{"compound": "Heusler VNi2Sn", "space_group": "Fm-3m", "method": "PBEsol", "remark": "not the ground state", "average volume per atom [Å³ per atom]": 13.3, "measured": "volume 13.74 Å³/atom (diffraction)"}
{"compound": "ordered Mg0.75Zn0.25O", "space_group": "#221", "system": "-0.8% (001) biaxial strain", "method": "HSE06@PBE", "computed bandgap [eV]": 4.01}